Compound & Symmetry & System & measured & Method & Remark & Result \\
\hline
CdBi$_2$SnS$_6$ & - & two-dimensional structure & - & DFT-PBEsol & doubtful & electron affinity 5.41 eV \\
GaAlN$_2$ & P3m1, trigonal & uniaxially strained by +3% along [0001], zero transverse strain & - & PBE0 & - & calculated smallest direct gap 4.562 eV \\
Ag$_3$Co & Imm2, orthorhombic & - & - & DFT-PBEsol & - & net moment 0.40 μB/atom \\
Ca2AsCl & P3m1 & - & - & GLLB-SC & - & calculated smallest direct gap 3.682 eV \\
Mg$_5$STe$_4$ & R3m, rhombohedral & - & - & PET-OMat-S (machine-learned potential) & - & lowest optical phonon at the zone centre (negative if imaginary) 25.25 cm⁻¹ \\
MgZn & P6$_3$/mmc, hexagonal & - & MgZn (phase not stated): band gap 0 eV (metallic, no gap) & DFT-r2SCAN & - & calculated band gap 0.00 eV \\
cubic ZnS & - & - & - & DFT-PBE & - & energy relative to the P63mc (form 1) structure -1.30 meV/atom \\
SnGeSb$_2$Te$_5$ & Cm, monoclinic & +1% uniaxial deformation along [001] & - & DFT-PBE & - & volume 33.5 Å³/atom \\
W$_2$S$_3$Se & - & two-dimensional structure, uniaxial strain of +3% parallel to the shortest primitive vector & - & DFT-PBE & - & calculated band gap 1.77 eV \\
zinc-blende CdTe & - & - & volume 34.01 Å³/atom (diffraction) & DFT (LDA) & - & volume 33.2 Å³/atom \\
LaMnSi2 & Cmcm & +1% biaxial strain in the (010) plane & unstrained LaMnSi2 (Cmcm): saturation moment per atom 0.45 μB (powder, 4.2 K, magnetisation extrapolated to infinite field) & DFT-PBEsol & - & net moment 0.45 μB/atom \\
CuMnSb & I$\bar{4}$m2, tetragonal & (001) plane strained biaxially by +2% & - & DFT-PBE & - & net moment 0.00 μB/atom \\